Calculated properties

[MACE-MPA-0 (machine-learned potential)] Al3BCo6Y2 (space group P-6m2) (remark: without LO-TO splitting): highest zone-center phonon = 491 cm⁻¹
[B3PW91] Bi2O9Si3 (space group P63/m), -1.5% equibiaxial strain in (10-10): calculated smallest direct gap = 5.327 eV
[GGA-PBEsol] GeSSe (space group P2/m), constrained to the PbSeS lattice (remark: doubtful: the gap is so narrow that the bands may be inverted): electron effective mass = 0.11 electron masses
[HSE] AlGa3N3P (space group R3m), Cm ordering, 50% unlike pairs (remark: doubtful: it includes the strain energy of another functional's geometry): energy relative to the R3m order = -0.009 meV/atom
[GGA-PBEsol] Co2RhSc3 (space group I4/mmm), at p = 4.5 GPa: density of states within about 0.4 eV of the Fermi level = 0.476 states/eV per atom, largest spin moment on one atom = 0.000 μB
[GGA-PBEsol] FeGaMnW (space group P4222), at p = 15 GPa: volume = 12 Å³ per atom
[GGA-PBEsol] F3Sb (space group P63/mmc): volume = 12 Å³ per atom; vs experimental value: F3Sb (Ama2): volume = 16.76 Å³/atom (diffraction)
[vdW-DF2] C22H12Te4 (space group P-1) (remark: doubtful: it relaxed to a cell whose proportions differ from the given one's by over 8%): formation energy = 0.0 eV per atom
[PBEsol+DMFT] Co3IrNi (space group Imm2): largest lasting moment of a d shell in the paramagnet = 0.848 μB, largest instantaneous moment of a d shell = 1.631 μB, mass enhancement of the quasiparticles = 1.976
[PET-OMat-S (machine-learned potential)] C3Hf2 (space group Cmcm): formation energy = -0.1 eV per atom
[HSE] InO4W (space group Cmmm), -1% [010] uniaxial strain: calculated band gap = 0.0 eV
[GGA-PBEsol] Al5B2P2As5 (space group R3m), +3% biaxial strain in the (0001) plane: energy relative to the unstrained cell = 17.80 meV/atom, mean in-plane stress, positive in tension = 4.671 GPa
[r²SCAN] S3SeVZr (space group Pm) (remark: doubtful: it includes the strain energy of another functional's geometry): formation energy = -1.3 eV per atom
[SCAN] As3Mo2P5W2 (space group Cm), at p = 6 GPa: density of states within about 0.4 eV of the Fermi level = 0.181 states/eV per atom
[GGA-PBEsol] CuPt12Re3 (space group P4/mmm): volume = 15 Å³ per atom
[EAM (force field)] Ag5Zr (space group P4/mmm): lowest optical phonon at the zone centre (negative if imaginary) = 59.91 cm⁻¹
[GGA-PBEsol] HgMn5Se3Te3 (space group P3m1): density = 5.389 g/cm³, mean distance to the nearest neighbour = 2.580 Å, lattice constant a = 4.304 Å, lattice constant c = 21.04 Å, mean distance from the Mn site to its 4 nearest neighbours = 2.624 Å
[BEEF-vdW] BiCeTe (space group P4/nmm): density of states within about 0.2 eV of the Fermi level = 2.153 states/eV per atom, spin polarisation near the Fermi level = 87.31 %, largest spin moment on one atom = 0.844 μB
[r²SCAN] FeMgMnV (space group P42/mmc) (remark: doubtful): density = 5.184 g/cm³, mean distance to the nearest neighbour = 2.685 Å
[HSE] Fe6InSb (space group P4/mmm), +2.4% equibiaxial strain in (001): density of states within about 0.2 eV of the Fermi level = 0.428 states/eV per atom, spin polarisation near the Fermi level = -47.61 %, largest spin moment on one atom = 3.183 μB
[PBEsol+DMFT] ordered Ta0.5Nb0.5As (space group Imm2), +2.4% equibiaxial strain in (001): largest lasting moment of a d shell in the paramagnet = 0.038 μB, largest instantaneous moment of a d shell = 1.732 μB, mass enhancement of the quasiparticles = 1.047
[HSE] Rh2ZnCoBi8 (space group I4/mmm): lowest optical phonon at the zone centre (negative if imaginary) = 41.88 cm⁻¹
[r²SCAN] PdSe (space group P63/mmc): density of states within about 0.2 eV of the Fermi level = 0.488 states/eV per atom, mean Fermi velocity = 4.447 10⁵ m/s
[PET-MAD-S 1.6+D3(BJ) (machine-learned potential)] CS2 (space group P42/mnm): volume = 27 Å³ per atom
[GGA-PBEsol] Ge2Pb3Sn (space group I-4m2), -2.25% equibiaxial strain in (001): density of states within about 0.2 eV of the Fermi level = 0.279 states/eV per atom, energy relative to the unstrained cell = 4.212 meV/atom, mean in-plane stress, positive in tension = -0.905 GPa
[WC] Nb4Zn3 (space group P6/mmm): calculated band gap = 0.0 eV
[HSE] As2Ga2InP (space group P3m1), +3% equibiaxial strain in (0001): calculated smallest direct gap = 0.784 eV, energy relative to the unstrained cell = 20.40 meV/atom, mean in-plane stress, positive in tension = 4.028 GPa
[SCAN] C2In2TaTi3 (space group P3m1) (remark: doubtful: it includes the strain energy of another functional's geometry): formation energy = -0.8 eV per atom
[PET-OMAD-S (machine-learned potential)] SiO2 (space group P21/c), -2.25% biaxial strain in the (100) plane, other dimensions held: energy relative to the unstrained cell = 1.993 meV/atom, mean in-plane stress, positive in tension = -0.937 GPa
[HSE] BeCN2 (space group I-42d), +1.5% biaxial strain in the (001) plane, other dimensions held: calculated band gap = 5.9 eV
[r²SCAN] Ag3C6FeN6 (space group P-31m): density of states within about 0.4 eV of the Fermi level = 0.314 states/eV per atom, spin polarisation near the Fermi level = -66.00 %, largest spin moment on one atom = 0.816 μB
[r²SCAN] Ag4Au (space group I4/mmm): formation energy = 0.0 eV per atom